DFT results

t-ZrO2, under 7.5 GPa by PBEsol (remark: without LO-TO splitting) → top zone-centre optical mode 676 1/cm; vs lab value: ZrO2 (tetragonal, P42/nmc) at ambient pressure: highest zone-centre phonon 648 cm⁻¹ (powder, Raman spectroscopy)
cubic LiAg2Cd [Fm-3m] by PET-MAD-S 1.6 (machine-learned potential) (remark: without LO-TO splitting) → top zone-centre optical mode 295 1/cm
cubic Li3W4O12 [Im-3m] by PET-OMAD-S (machine-learned potential) (remark: without LO-TO splitting) → top zone-centre optical mode 880 1/cm
tetragonal SnSi2CO8 [P-4m2] by SevenNet-0 (machine-learned potential) (remark: without LO-TO splitting) → top zone-centre optical mode 1175 1/cm
Al2PSb [R3m], at 4 GPa by r2SCAN (remark: without LO-TO splitting) → top zone-centre optical mode 447 1/cm
hexagonal Cu3PBi [P-6m2] by PET-MAD-S 1.6 (machine-learned potential) (remark: without LO-TO splitting) → top zone-centre optical mode 470 1/cm
rhombohedral Hg2PCl [R3m] by PET-MAD-S 1.6 (machine-learned potential) (remark: without LO-TO splitting) → top zone-centre optical mode 302 1/cm
tetragonal NaBiHf2O6 [P4mm] by PBE (remark: without LO-TO splitting) → top zone-centre optical mode 789 1/cm
tetragonal SrCaZr2O6 [P4mm] by MACE-MPA-0+D3(BJ) (machine-learned potential) (remark: without LO-TO splitting) → top zone-centre optical mode 781 1/cm
rock-salt SnP [Fm-3m], +4.5% axial strain in the [001] direction by PBE+D3(BJ) (remark: without LO-TO splitting) → top zone-centre optical mode 163 1/cm
cubic ordered Sn0.125Si0.375Ge0.5 [P-43m] by MACE-MPA-0 (machine-learned potential) (remark: without LO-TO splitting) → top zone-centre optical mode 300 1/cm
WNi [P4/mmm], -1.2% biaxial strain in the (001) plane by PBEsol (remark: without LO-TO splitting) → top zone-centre optical mode 236 1/cm
monoclinic Cs6ZnSnTe6 [Cm] by PET-OMat-S+D3(BJ) (machine-learned potential) (remark: without LO-TO splitting) → top zone-centre optical mode 191 1/cm
VS2, sheet by PBEsol (remark: without LO-TO splitting) → top zone-centre optical mode 454 1/cm
cubic perovskite YAlO3 by MACE-MPA-0 (machine-learned potential) (remark: without LO-TO splitting) → top zone-centre optical mode 745 1/cm
Si by SevenNet-0 (machine-learned potential) (remark: without LO-TO splitting) → top zone-centre optical mode 417 1/cm; vs lab value: highest zone-centre phonon 521 cm⁻¹ (at room temperature, by Raman spectroscopy)
rhombohedral CrRuPt2Cd2 [R3m] by PET-OMat-S (machine-learned potential) (remark: without LO-TO splitting) → top zone-centre optical mode 173 1/cm
zinc-blende Si0.5Ge0.5, (110)-plane biaxial strain: +2.4%, cell clamped out of plane by PET-OMAD-S (machine-learned potential) (remark: without LO-TO splitting) → top zone-centre optical mode 386 1/cm; vs lab value: Si0.5Ge0.5 (diamond-type random alloy, Fd-3m): highest zone-centre phonon 490 cm⁻¹ (film, 300 K, Raman scattering)
BaSrZr2O6 [R3m] by rigid-ion Morse (force field) (remark: doubtful; without LO-TO splitting) → top zone-centre optical mode 956 1/cm
trigonal Cu2ScGaO4 [P-3m1] by PBEsol (remark: without LO-TO splitting) → top zone-centre optical mode 749 1/cm
cubic LiRhO2 by PBE (remark: without LO-TO splitting) → top zone-centre optical mode 506 1/cm
cubic MgZrF6, under 20 GPa by PBE (remark: without LO-TO splitting) → top zone-centre optical mode 809 1/cm
2H-WSe2 [P63/mmc], +2.4% equibiaxial strain in (0001) by PBE+D3(BJ) (remark: without LO-TO splitting) → top zone-centre optical mode 299 1/cm; vs lab value: unstrained WSe2 (P63/mmc): highest zone-centre phonon 310 cm⁻¹ (resonant Raman scattering)
rock-salt ZrN [Fm-3m], +3% uniaxial strain along [111] by PBE (remark: without LO-TO splitting) → top zone-centre optical mode 465 1/cm